With PBE, we obtain for monoclinic TlInP2S7 (C2, no. 5) a bulk modulus of 13 GPa.

With SevenNet-0 (machine-learned potential), we obtain for chalcopyrite MgGeAs2 a bulk modulus of 49 GPa.

Calculations on cubic Sr4Te3S (Pm-3m, no. 221) with MACE-MPA-0 (machine-learned potential) yield a bulk modulus of 37 GPa.

Calculations on Ti2CoAuGe2 (Pmn21) with MACE-MPA-0 (machine-learned potential) yield a bulk modulus of 160 GPa.

With PBE, we obtain for rhombohedral Ge4TeSe3 (R3m, no. 160) a bulk modulus of 34 GPa. Experiment gives Ge4TeSe3 (alloy, P63mc) a bulk modulus of 20 GPa (synchrotron powder XRD in a diamond anvil cell).

With PET-OMat-S (machine-learned potential), we obtain for hexagonal HfMoN2 (P-6m2, no. 187) a bulk modulus of 250 GPa.

With PET-MAD-S 1.6 (machine-learned potential), we obtain for Cd12S10TeSe (P1) a bulk modulus of 57 GPa.

With LDA, we obtain for cubic Ti4CN3 (Pm-3m, no. 221) a bulk modulus of 318 GPa.

Calculations on hexagonal Ag4B3C (P-6m2, no. 187) with SevenNet-0 (machine-learned potential) yield a bulk modulus of 111 GPa.

Calculations on rhombohedral ScAlIn2O6 (R3, no. 146) with MACE-MPA-0+D3(BJ) (machine-learned potential) yield a bulk modulus of 178 GPa.

With PET-OMat-S (machine-learned potential), we obtain for cubic Mn3VFe4Co4Si4 (P-43m, no. 215) a bulk modulus of 209 GPa.

With PBEsol, we obtain for InGaS3 (R32) a bulk modulus of 87 GPa.